Calculated properties

PBE+U predicts that yttrium manganese bismuth oxide (Y3Mn2Bi3O14) (space group No. 166) has an atomic volume of 13.8 Å³ per atom.
vdW-DF-cx gives AuSe2NbO7 (space group No. 63) an atomic volume of 13.8 Å³ per atom.
In the lab, unstrained La2Zn17 (R-3m) shows a volume of 16.89 Å³/atom (diffraction). PET-OMat-S (machine-learned potential) predicts that the La-Zn compound La2Zn17 (space group No. 166) (+1.5% [1-100] uniaxial strain) has an atomic volume of 17.1 Å³ per atom.
GFN1-xTB (tight binding) predicts that Ga2InAlP3As (space group No. 46) has an atomic volume of 23.0 Å³ per atom.
Experimentally, Mg2NiH4 (C2/m) has a volume of 9.81 Å³/atom (diffraction). PET-OMat-S (machine-learned potential) gives magnesium nickel hydride (Mg2NiH4) (space group No. 65) an atomic volume of 9.3 Å³ per atom.
Experimentally, MgCO3 (R-3c) has a volume of 9.31 Å³/atom (diffraction). SevenNet-l3i5 (machine-learned potential) gives magnesite (MgCO3) an atomic volume of 9.6 Å³ per atom.
GFN1-xTB (tight binding) predicts that Ti5SiN8 (space group No. 82) (+2% [100] uniaxial strain) has an atomic volume of 10.6 Å³ per atom.
AM05 predicts that Ca3BiCl3 (space group Pm-3m) has an atomic volume of 30.3 Å³ per atom.
PET-MAD-S 1.6 (machine-learned potential) gives vanadium molybdenum selenide (VMoSe5) (space group No. 107) an atomic volume of 35.3 Å³ per atom.
PET-OMAD-S (machine-learned potential) gives Cu2BaPBr (space group No. 107) (biaxial ε∥ = +2%, (001) plane) an atomic volume of 23.2 Å³ per atom.
As measured, K2SeBr6 (Fm-3m) has a volume of 30.91 Å³/atom (diffraction). DFT (r2SCAN) predicts that K2SeBr6 (space group Fm-3m) has an atomic volume of 32.2 Å³ per atom.
DFT (PBEsol) predicts that hafnium zirconium carbide (HfZrC2) (space group No. 166) has an atomic volume of 12.5 Å³ per atom.